cubic mercury telluride (F-43m, #216) was studied in PBE, where its volume equals 37 Å³/atom. When it is measured, the volume is 33.85 Å³/atom (diffraction).
Within PBE, HfZrN2 (C2/m) is found to have a volume of 12 Å³/atom.
Within LDA, trigonal Ga₅Al₃N₃Sb₅ (P3m1, #156) is found to have a volume of 21 Å³/atom.
Within PBE, ilmenite lithium niobate is found to have a volume of 11 Å³/atom. Measurements on LiNbO3 (R-3) find a volume of 11.26 Å³/atom (diffraction).
trigonal In₄AlGa₃P₈ (P3m1, #156) was studied in MACE-MPA-0 (machine-learned potential), where its volume equals 24 Å³/atom.
Within MACE-MPA-0 (machine-learned potential), monoclinic Al₂GeSiO₇ (Cm, #8) is found to have a volume of 11 Å³/atom.
Within PBE, LaY3Al4O12 (Im-3m) is found to have a volume of 10 Å³/atom.
monoclinic YSc₂Al₃N₆ (P2/m, #10) was studied in PET-MAD-S 1.6+D3(BJ) (machine-learned potential), where its volume equals 11 Å³/atom.
hexagonal BiCu (P6₃/mmc, #194) was studied in MACE-MPA-0 (machine-learned potential), where its volume equals 22 Å³/atom.
Within PET-MAD-S 1.6 (machine-learned potential), hexagonal TiNbInC (P-6m2, #187) is found to have a volume of 15 Å³/atom.
InGa4P2Sb3 (Imm2) was studied in PET-MAD-S 1.6 (machine-learned potential), where its volume equals 26 Å³/atom.
AlMo (Cmmm) was studied in PET-OMAD-S (machine-learned potential), where its volume equals 15 Å³/atom.
Within PET-MAD-S 1.6 (machine-learned potential), trigonal MgHgZnS₃ (P3m1, #156) is found to have a volume of 23 Å³/atom.
CsNaK2Cl4 (Amm2) was studied in PET-MAD-S 1.6 (machine-learned potential), where its volume equals 33 Å³/atom.
Within LDA, orthorhombic MgY₂NiCu (Cmmm, #65) is found to have a volume of 19 Å³/atom.
monoclinic YCI (C2/m, #12) was studied in PBE+D3(BJ), where its volume equals 24 Å³/atom. In the lab, it shows a volume of 24.03 Å³/atom (diffraction).